First-principles data

FeO (iron monoxide) in C2/c
functional: r²SCAN+U
theoretical band gap: 1.79 eV

Ag3TeS in P21/c
functional: HSE06 hybrid DFT
theoretical band gap: 0.86 eV

KLaPdO3 in Immm
functional: r2SCAN meta-GGA
theoretical band gap: 1.92 eV

ε-indium(II) selenide in P-6m2
functional: DD-RSH-CAM with spin-orbit coupling
theoretical band gap: 1.44 eV
measured: band gap 1.31 eV (4 K, near-band-edge photoluminescence peak)

Ba4CaAu2O8 in I4/mmm
functional: HSE06 hybrid DFT
theoretical band gap: 2.56 eV

Au31GaS16 in R-3m, spin-unpolarized
functional: B3LYP
theoretical band gap: 2.66 eV

CaGeI4 in C2/m
functional: G0W0 with spin-orbit coupling
theoretical band gap: 3.45 eV

Ba3H5I in R3m
functional: r²SCAN+rVV10
theoretical band gap: 1.10 eV

rhombohedral Al4C3 in R-3m
functional: HSE06 hybrid DFT
theoretical band gap: 2.15 eV
measured: band gap 2.3 eV (single crystal, optical absorption)

I6Li3MnO18 in P-1
functional: HSE06 hybrid DFT
theoretical band gap: 2.94 eV

Ag2O6TeZr in R-3, start: HSE06
functional: GW (G₀W₀@HSE06)
theoretical band gap: 4.24 eV

Li2Nb4O11 in Cc, spin-unpolarized
functional: r²SCANh
theoretical band gap: 4.25 eV